## Mg3MoN3 (Cmcm)
HSE06 results
calculated band-gap energy: 0.00 eV

## Ti₂Ge (I4/mcm)
HSE06 results
electronic DOS in a window of about ±0.2 eV centered on the Fermi energy: 0.373 states/eV per atom

## Al₃CuPtNi (Pmm2)
PET-OMat-S (machine-learned potential) results
frequency of the lowest Γ-point optical mode (negative values denote imaginary frequencies): -105.9 cm⁻¹

## C6H12O6Re2S2 (P-1), at 4 GPa
LDA results
reciprocal of the direction-averaged inverse hole effective mass: 3.346 m₀

## ReVMo₂S₈ (Imm2)
r2SCAN+D3(BJ) results
d_max from Re to its first coordination shell: 2.374 Å

## Al₄BSb₅ (I-4m2)
LAK results
volume: 28.3 A^3/atom

## SiGe₅O₁₂ (Cm), 3 GPa
evGW0@r2SCAN results
calculated lowest direct bandgap: 7.169 eV

## Ge₂Bi₂S₂Te₃ (R3m), +0.8% isotropic strain within the (0001) plane
HSE06 results
calculated lowest direct bandgap: 0.977 eV

## MoSnSe₄ (Cm), 4 GPa
rev-vdW-DF2 results
electronic DOS in a window of about ±0.2 eV centered on the Fermi energy: 0.393 states/eV per atom

## Ga7AlTe3Se5 (P3m1)
HSE06+D3 results
volume: 27.2 A^3/atom

## ordered Sr₀.₅Ca₀.₅Y₂O₄ (Amm2), +2.4% isotropic strain within the (001) plane
r2SCAN results
d_max from Ca to its first coordination shell: 2.319 Å
ε⊥ (normal to the (001) plane): -1.685 %

## Cu₈Li (I4/mmm)
LDA results
remark: doubtful: it includes the strain energy of another functional's geometry
E_form: 0.00 eV per atom

## ZrPbIn₂O₆ (R3)
LDA results
remark: doubtful: it includes the strain energy of another functional's geometry
E_form: -2.25 eV per atom

## SnTi₂ (P6₃/mmc), ε_[11-20] = -1.5%, uniaxial
HSE06 results
volume: 17.8 A^3/atom
observed: unstrained SnTi2 (P63/mmc): volume = 17.81 Å³/atom (diffraction)

## Fe4Co4PtNi (Amm2), at 10 GPa
PBEsol results
volume: 10.7 A^3/atom

## Hf₃Pb₂CaO₉ (Cmmm)
r2SCAN results
d_max from Hf to its first coordination shell: 2.068 Å

## PdRu₂Si₂ (P4/mbm)
r2SCAN results
calculated band-gap energy: 0.00 eV

## Ga₃CoSc₃Ge₂ (P-62m)
PBEsol results
volume: 16.3 A^3/atom

## A-dysprosium(III) oxide, in the Pm₂O₃ lattice
r2SCAN results
magnetic moment: 2.00 μ_B/atom

## ordered Cd₀.₄Zn₀.₆S₀.₈Te₀.₂ (R3m), in the Mg₂Zn₃S₄Te lattice
r2SCAN results
strong-absorption onset (α = 10 μm⁻¹): 3.177 eV
reflectance (589 nm): 21.06 %
refractive index at a wavelength of 589 nm: 2.695
k at 589 nm: 0.063
refractive index at a wavelength of 193 nm: 2.227
k at 193 nm: 2.151

## C₄H₁₁NO₂S (Pmn2₁), sheared by +3.38% between the [100] and [001] axes
r2SCAN+D3(BJ) results
electron effective mass m*: 0.99 m₀

## TaV2MoO6 (R3), +0.8% biaxial strain in the (0001) plane
r2SCAN results
volume: 10.8 A^3/atom

## ScKFr₂Cl₆ (Fm-3m)
HSE06+BSE results
Eb^exc of the direct-exciton ground state: 1.991 eV
first bright exciton energy EX: 4.166 eV
strong-absorption onset (α = 10 μm⁻¹): 4.083 eV
reflectance (589 nm): 8.102 %
refractive index at a wavelength of 589 nm: 1.796

## ZnCu₂LiSc₄ (R-3m)
rMS-RPBEl results
remark: doubtful: it includes the strain energy of another functional's geometry
E_form: -0.18 eV per atom

## SnGe2SiO8 (P-4)
MACE-MPA-0 (machine-learned potential) results
E_form: -2.00 eV per atom

## NiCuTl₂Cl₆ (P-3m1)
LDA results
remark: doubtful
volume: 21.1 A^3/atom

## Au₃Ir (Pm-3m)
SOGGA results
frequency of the lowest Γ-point optical mode (negative values denote imaginary frequencies): 102.9 cm⁻¹

## SnIn₂Au₂Sb (R3m)
LDA results
volume: 23.7 A^3/atom

## Cu₂ZnSnS₄ (copper zinc tin sulfide) (Pmc2₁)
PET-OMat-S+D3(BJ) (machine-learned potential) results
volume: 19.6 A^3/atom
observed: Cu2ZnSnS4 (I-4): volume = 20.02 Å³/atom (293 K, diffraction)

## wurtzite zinc(II) sulfide (P6₃mc), from an initial WZ structure
HSE06 results
calculated band-gap energy: 3.37 eV
observed: band gap = 3.91 eV (2H, 2 K, gap at Gamma)

## Ga₄V₅ (I4/mmm)
r2SCAN results
calculated density: 7.041 g/cm³
⟨dNN⟩: 2.582 Å
lattice parameter along the a axis: 8.587 Å
c-axis length: 3.413 Å
average distance from the Ga site to its 14 nearest neighbors: 2.845 Å

## Al₃Ni₃RuTi (Amm2)
LDA results
electronic DOS in a window of about ±0.2 eV centered on the Fermi energy: 0.618 states/eV per atom